- Pt4Al3GaGe4 (P-43m, #215): PBEsol mean atomic volume 17.4 Å³/atom
- Zr2InC (R-3m): HSE06 calculated band gap 0.00 eV
- Y2Co2In (Immm, #71), on the lattice of Y2Ir2In: PBEsol density of states N(E) averaged over approximately EF ± 0.2 eV 0.876 states/eV per atom, spin polarization around the Fermi energy 0.24 %, largest local spin magnetic moment μ_spin 0.487 μB
- Sb4O7 (P-1, #2): r2SCAN-L harmonic average of the effective mass of holes over crystal directions 1.852 m_0
- ordered InAs0.5Sb0.5 (I-42d, #122): PBEsol formation energy per atom -0.13 eV per atom
- SrLaPt2P2 (P-3m1, #164): PET-OMAD-S (machine-learned potential) (remark: without LO-TO splitting) maximum zone-center phonon frequency (no LO-TO splitting) 297 cm-1
- β-BeO, +4.5% uniaxial strain along [100]: r2SCAN elastic strain energy 12.77 meV atom⁻¹, tension-positive uniaxial stress 12.96 GPa
- BaSrZr2O6 (P-6m2, #187): r2SCAN+rVV10 me* 0.62 m_0
- AlNiCu (P4mm, #99): HSE06 mean atomic volume 12.1 Å³/atom
- ferroelectric orthorhombic HfO2, -3% uniaxial strain along [010], other dimensions held: HSE06 calculated min. direct gap 6.199 eV; vs measured: unstrained HfO2 (monoclinic, P21/c): smallest direct gap = 5.61 eV (powder, 300 K, diffuse reflectance)
- ordered MgTe0.5Se0.5 (P4/mmm, #123): vdW-DF3-opt1 ΔH_mix relative to MgSe (Fm-3m) and MgTe (Fm-3m) 55.91 meV atom⁻¹
- Al3B2NAs4 (R3m), on the lattice of Ga3B2NAs4: r2SCAN (remark: without LO-TO splitting) maximum zone-center phonon frequency (no LO-TO splitting) 694 cm-1
- CaNiF6 (R-3, #148): GW (G0W0@PBE) calculated min. direct gap 4.687 eV
- 2H-NbS2, +1% uniaxial strain along [11-20]: HSE06+D3(BJ) calculated band gap 0.00 eV; vs measured: unstrained NbS2 (2H, P63/mmc): band gap = 0 eV (a metal, no gap)
- Ca2ZnWO6 (I4/m, #87): HISS+SOC calculated band gap 5.43 eV
- La2PdZn (Amm2, #38): HSE06 (remark: doubtful: it includes the strain energy of another functional's geometry) formation energy per atom -0.61 eV per atom
- Fe3Mo3Pt2 (R32): r2SCAN (remark: doubtful: it relaxed to a cell whose proportions differ from the given one's by over 8%) lowest zone-center optical phonon frequency (negative if imaginary) 81.89 cm-1
- Ba3PbZr2O9 (P-3m1, #164): HSE06 mean atomic volume 15.0 Å³/atom
- K2OsZnC6N6 (Fm-3m, #225): LDA mean atomic volume 17.8 Å³/atom
- CaLi2As2 (P-3m1): HSE06 calculated band gap 0.00 eV
- Zn2Y6Ga3Si (I4mm, #107): r2SCAN+SOC density of states N(E) averaged over approximately EF ± 0.4 eV 0.482 states/eV per atom
- RbNaMgSe2 (I-4m2): PET-OMat-S (machine-learned potential) mean atomic volume 30.0 Å³/atom
- Mn2AlB2 MAB phase (Cmmm, #65), +3% biaxial strain in the (001) plane, other dimensions held: HSEsol (remark: doubtful: the cell isn't fully relaxed) magnetic moment 1.05 μB/atom
- MgCr2SnO6 (R3, #146): MACE-MPA-0 (machine-learned potential) C44 93.14 GPa, VRH Poisson's ratio 0.295, polycrystalline longitudinal sound velocity 7.561 km s⁻¹, isotropic aggregate VS 4.076 km s⁻¹, Debye temperature from elastic wave velocities 610.7 K
- MgScRhSn (F-43m): r2SCAN (remark: doubtful) average Fermi velocity 6.230 10⁵ m/s
- BiCuSeO (P4/nmm), at 3 GPa: r2SCAN lowest zone-center optical phonon frequency (negative if imaginary) 52.25 cm-1
- Ti3SiC (Pm-3m, #221): rSCAN mean atomic volume 13.9 Å³/atom
- Ti2VRh9 (P-3m1, #164): MACE-MPA-0 (machine-learned potential) formation energy per atom -0.54 eV per atom
- W2Al3 (P4/m, #83): MS-B86bl mean atomic volume 15.2 Å³/atom
- HfRuNiSi2 (I-4m2): r2SCAN lowest zone-center optical phonon frequency (negative if imaginary) 114.0 cm-1
- zinc-blende BeSe, at 10 GPa: PBEsol+D3(BJ) average ε∞ 6.335, n∞ (orientational average) 2.517, birefringence (ne − no) 0.000; vs measured: BeSe (F-43m) at ambient pressure: electronic permittivity = 6.1
- Cs2MgSnTe4 (I-42m, #121): PET-OMat-S (machine-learned potential) (remark: without LO-TO splitting) maximum zone-center phonon frequency (no LO-TO splitting) 239 cm-1